Computed values

At the LDA level, a 2D form of BN shows a CBM depth below vacuum of 1.5 eV. At the PET-OMat-S (machine-learned potential) level, the hafnium titanium carbide HfTi₆C₇ in R-3m, No. 166 (-1.5% biaxial strain in the (0001) plane) shows an elastic strain energy of 7.422 meV atom⁻¹ and an average of the two in-plane principal stresses (tension taken as positive) of -7.723 GPa. According to MACE-MPA-0 (machine-learned potential), the zirconium titanium oxide ZrTiO₄ in P4/mmm, No. 123 has a ΔH_f of -3.1 eV atom⁻¹. As measured, ZrTiO4 (orthorhombic alpha-PbO2 type, disordered, Pbcn) has a formation enthalpy of -2015 kJ/mol (powder, 298 K, oxide-melt solution calorimetry with tabulated oxide enthalpies). At the HSE06@PBE level, alpha-quartz GeO2 in P3221 (-2% biaxial strain in the (10-10) plane) shows a calculated lowest direct bandgap of 5.121 eV. Experimentally, unstrained GeO2 (hexagonal, quartz type, P3121) has a band gap of 6.6 eV.